First-principles data

compound & space group & system & method & remark & result \\
\hline
corundum-type Mg$_4$Ta$_2$O$_9$ & - & Ag$_{\mathrm{i}}$ & the study of a defect (r2SCAN, against HSE06's band edges, with one trapped carrier's self-interaction removed) & - & ΔE$_f$ of the defect at midgap under optimal growth conditions for its formation 3.94 eV; formation energy of interstitial Ag at mid-gap, referenced to elemental Ag 3.94 eV \\
Al3SiCN3 & Pm & - & HSE06 & - & calculated smallest direct band-gap energy E$_g$,dir 5.03 eV; crystallographic density D$_x$ 3.26 g/cc; energy relative to competing phases 47 meV atom⁻¹ \\
Ti$_5$ZnGa$_3$ & P6$_3$/mcm & - & r2SCAN & - & crystallographic density D$_x$ 6.01 g/cc; energy relative to competing phases 15 meV atom⁻¹; E$_{coh}$ per atom 4.17 eV per atom; DOS at the Fermi level 0.66 per eV per atom \\
PaAu$_2$ (10$\bar{1}$2) surface & P6/mmm & - & r2SCAN+rVV10 & - & work function φ 3.76 eV \\
Lu2CdO4 & Fd-3m & - & r2SCAN & - & crystallographic density D$_x$ 8.48 g/cc; energy relative to competing phases 53 meV atom⁻¹; E$_{coh}$ per atom 6.03 eV per atom \\
Cs$_2$SiS$_3$ & C2/m & - & evGW0 & - & calculated VBM–CBM gap 5.52 eV \\
Li$_2$Sm$_2$Zn$_{15}$ (0001) surface & R$\bar{3}$m & - & RPBE & relaxed again to a volume 8% larger than its try's & DFT-RPBE OH adsorption energy -0.88 eV \\
SrLaAlO$_4$ & P2$_1$2$_1$2$_1$ & - & PBEsol ΔSCF, scaled to measurement & - & est. first 4f-to-5d transition energy of Ce(III) in absorption 3.31 eV \\